DFT results

Mg2Br3I (P3m1), at 2 GPa / PET-OMat-S+D3(BJ) (machine-learned potential) / mean atomic volume 26.0 Å³ per atom
CuInPI (I212121) / PBE / mean atomic volume 28.1 Å³ per atom
trigonal CaCd$_2$P$_2$ (P-3m1, #164) / PBE+D3 / calculated E$_g$ (direct) 0.953 eV; vs measured: band gap = 1.58 eV (powder, photoluminescence)
monoclinic AlAs$_3$GaIn (Cm, #8) / r²SCAN / calculated band-gap energy 1.04 eV
hexagonal MnMoN$_2$ (P-6m2, #187) / r²SCAN / maximum local spin moment 4.024 μB
SrAl2HfO6 (I-42m) / PBEsol / electron effective mass m* 1.16 m0
rhombohedral Al$_2$GaO$_6$Sc (R3, #146) / PBE (remark: doubtful: it includes the strain energy of another functional's geometry) / heat of formation -2.83 eV/atom
triclinic HfS$_4$Zr (P-1, #2) / r2SCAN+D3(BJ) / E − E(C2/m order, 33% unlike pairs) 0.224 meV atom⁻¹
B2 OsZr / PBEsol / density of states within about 0.2 eV of the Fermi energy 0.205 states/eV per atom / average v$_F$ 9.386 10⁵ m/s
wurtzite InN (P6$_3$mc, #186), under biaxial strain of +2% in the (0001) plane / r²SCAN / mean atomic volume 16.0 Å³ per atom; vs measured: unstrained InN (P63mc): volume = 15.39 Å³/atom (diffraction)
tetragonal Cu$_2$Ni$_2$Ru (I4/mmm, #139) / PBE / calculated band-gap energy 0.00 eV
Al2PAs (R3m), +2% biaxial strain in the (0001) plane, other dimensions held / GW (G0W0@PBE) / calculated band-gap energy 2.12 eV
27R-CSi (R3m, #160) / PBEsol / electron effective mass m* 0.39 m0; vs measured: CSi (phase not stated): electron mass = 0.6 m_e
orthorhombic BeCsF$_6$Ni (Imma, #74) / PBE+U / length of lattice vector a 6.577 Å / unit-cell edge length b 7.319 Å / length of lattice vector c 9.919 Å
trigonal Ba$_2$Nb$_3$O$_9$Sr (P-3m1, #164) / SevenNet-l3i5 (machine-learned potential) / elastic constant C$_{44}$ 91.11 GPa / Voigt-Reuss-Hill Poisson ratio ν$_{VRH}$ 0.307 / v$_L$ (polycrystal) 6.599 km/s / transverse acoustic velocity v$_T$ in polycrystalline form 3.481 km/s / Debye temperature from elastic wave velocities 479.3 K
orthorhombic Co$_2$Ru$_2$TaW (Imm2, #44) / PBEsol / calculated band-gap energy 0.00 eV
tetragonal CoFe$_2$O$_6$Sr$_3$ (P4/mmm, #123) / r2SCAN+rVV10 / density of states within about 0.4 eV of the Fermi energy 0.317 states/eV per atom / spin polarisation of the electronic states near the Fermi level -64.06 % / maximum local spin moment 3.232 μB
SrCuNiAs2 (I-4m2), +0.75% biaxial strain in the (110) plane / PBEsol / calculated band-gap energy 0.00 eV
hexagonal Si (P6$_3$/mmc, #194) / PET-OMAD-S (machine-learned potential) / lowest q = 0 optical phonon frequency ν$_{opt}$ (minus sign if imaginary) -26.57 cm-1
Pb2BiTaO6 (I4/m) / LDA / electron effective mass m* 0.38 m0
GeNbSi3W (Amm2), biaxially strained by +3.6% in the (100) plane, cell otherwise fixed / rev-vdW-DF2 / density of states within about 0.2 eV of the Fermi energy 0.294 states/eV per atom
triclinic As$_2$CaFe$_2$O$_8$ (P1, #1) / r²SCAN / magnetic moment 0.62 μB/atom
cassiterite (O$_2$Sn), under biaxial strain of -1% in the (001) plane / PBE0@PBE / calculated E$_g$ (direct) 3.654 eV; vs measured: unstrained O2Sn (P42/mnm): band gap = 3.3 eV (powder, diffuse-reflectance absorption edge)
tetragonal In$_2$N$_4$ScY (I4/mmm, #139) / SevenNet-l3i5 (machine-learned potential) / elastic constant C$_{44}$ 86.96 GPa
trigonal CaMg$_2$Sb$_2$ (P-3m1, #164), in the CaMg$_2$Bi$_2$ lattice / r2SCAN+D4 / electron effective mass m* 0.31 m0
wurtzite GaN (P6$_3$mc, #186), (0001) plane strained biaxially by +1.5%, remaining dimensions unchanged / Tersoff (force field) / strain energy E$_s$ 7.778 meV atom⁻¹ / mean in-plane stress (negative in compression) 7.048 GPa
trigonal C$_6$NbSi$_5$ (P3m1, #156), under biaxial strain of +1.6% in the (0001) plane / PBEsol / (0001) out-of-plane strain -0.534 %
GaS, sheet, +1.5% uniaxial strain in its plane, at right angles to a shortest lattice vector / PBE+SOC / calculated E$_g$ (direct) 2.771 eV
Au (Fm-3m) / optB86b-vdW / mean atomic volume 17.5 Å³ per atom; vs measured: volume = 16.88 Å³/atom (293 K, diffraction)
rhombohedral LaLiO$_2$ (R-3m, #166) / PBEsol / crystallographic density D$_x$ 5.268 g/cm^3 / average nearest-neighbor distance ⟨d$_{NN}$⟩ 2.417 Å / length of lattice vector a 3.608 Å / length of lattice vector c 14.91 Å / average Li-site bond length (6 nearest neighbors) 2.445 Å
Al4NPSb2 (R3m) / r²SCAN / density of states within about 0.2 eV of the Fermi energy 0.170 states/eV per atom
W2MoGeSi5 (Cm), +1% biaxial strain in the (100) plane / r²SCAN / mean atomic volume 13.9 Å³ per atom